According to DFT-PBE, the (11-20) surface of TaAs [P-6m2] (6.8 Å film) has an electron affinity (EA) of 4.39 eV.

At the PW91 level, an isolated sheet of antimony telluride (Sb2Te3) shows a valence band maximum below the vacuum level of 4.88 eV.

At the DFT-PBEsol level, an isolated sheet of Mo3ReS5Te3 [Cm, #8] (2 layers) (remark: doubtful) shows a work function Φ of 4.70 eV.

According to DFT-r2SCAN, the (010) surface of KCNS [Pbcm] (16.4 Å film) has a theoretical lowest direct band-gap energy E_dir of 4.686 eV.

According to DFT-PBE, the (001) surface of TiCoSi [Pnma, #62] (3.4 Å film) has an average distance from each atom to its closest neighbor of 2.353 Å, a geometric slab thickness excluding atomic radii of 2.054 Å and a min. internuclear distance of 2.238 Å.

At the DFT (LDA) level, the (100) surface of PtPdSi2 [Pmn21, #31] (3.5 Å film) shows an E_surf of 1.51 J m-2.

According to DFT-r2SCAN, the (100) surface of gallium niobate (GaNbO4) [C2/m, #12] (11.9 Å film) has a valence band maximum below the vacuum level of 8.03 eV.

At the Stillinger-Weber (force field) level, Hg3Zn2Te5 [Imm2, #44] shows a V/N of 31.4 Å3/atom.

According to DFT-PBEsol, ZnCd3Te4 [P-43m, #215] (remark: doubtful) has a mean electronic dielectric constant ε∞ of 9.555 and an isotropically averaged refractive index n(λ → ∞) of 3.091.

According to CHGNet 0.3.0 (machine-learned potential), the (11-20) surface of PbSnSeTe [R3m, #160] (4.4 Å film) has an E_surf of 0.11 J m-2.

According to PBEsol+D3, rock-salt zinc oxide [Fm-3m, #225] has a V/N of 9.6 Å3/atom. Measurements on ZnO (P63mc) find a volume of 11.90 Å³/atom (293 K, diffraction).

At the PBE0@PBE level, the (010) surface of GaPN2O [Cm, #8] (13.2 Å film) shows a theoretical E_gap of 5.17 eV.

According to r2SCAN+rVV10, the (001) surface of IrCoSi2 [P21, #4] (4.6 Å film) (remark: doubtful: it includes the strain energy of another functional's geometry) has an E_surf of 1.89 J m-2.

At the DFT-HSE06 level, an isolated sheet of GST124 (GeSb2Te4) [R3m, #160] (1 layer) (remark: doubtful) shows a valence band maximum below the vacuum level of 5.41 eV.

At the DFT-PBEsol level, the (001) surface of PdAu [P2/m, #10] (18.4 Å film) shows an average distance from each atom to its closest neighbor of 2.788 Å, a geometric slab thickness excluding atomic radii of 16.14 Å and a min. internuclear distance of 2.782 Å.

At the r2SCAN+D3(BJ) level, gold(I) chloride (AuCl) [I41/amd, #141] shows a theoretical E_gap of 1.88 eV.

At the PBEsol0 level, the (11-20) surface of SiGe [P3m1, #156] (6.0 Å film, hydrogen-capped) shows a valence band maximum below the vacuum level of 5.50 eV.

At the DFT-PBEsol level, the (110) surface of CoPt2Ni [Pmmm, #47] (6.4 Å film) shows a magnetization M of 0.87 μ_B/atom.

According to DFT-PBEsol, boron replacing carbon (B(C)) (next to 2 Hf and 4 Ta) in HfTa3C4 [Pm-3m, #221] (1 in 16) (remark: doubtful: it includes the strain energy of another functional's geometry) has a substitutional energy of 0.31 eV.

According to PBE+D3(BJ), the (001) surface of InAlO3 [C2/m] (11.7 Å film) has a theoretical E_gap of 0.91 eV.

According to DFT-PBE, CoCu [P-6m2, #187] has a mean density of states in a window of roughly ±0.2 eV centred on EF of 0.971 states/eV per atom, an average band velocity magnitude at EF of 3.259 10⁵ m/s, a DOS spin polarization near EF of -65.35 %, a VRH shear modulus G of 65.90 GPa, an E_Hill of 174.8 GPa and an elastic stiffness constant C11 of 290.9 GPa.

At the DFT-PBEsol level, Pd3IrPt2Ge3 [Pm, #6] shows a ΔEf of -0.40 eV/atom.

According to MEAM (force field), the (110) surface of Mn2CoNi [P4/mmm, #123] (6.1 Å film) has an E_surf of 1.49 J m-2.

At the revPBE+D3(BJ) level, a sheet of 2H-SnS2 [P-3m1] (4 layers) shows a valence band maximum below the vacuum level of 6.33 eV. As measured, SnS2 (P-3m1) has an ionisation energy of 6.44 eV (single crystal, 300 K, slight surface contamination, possible band bending, XPS).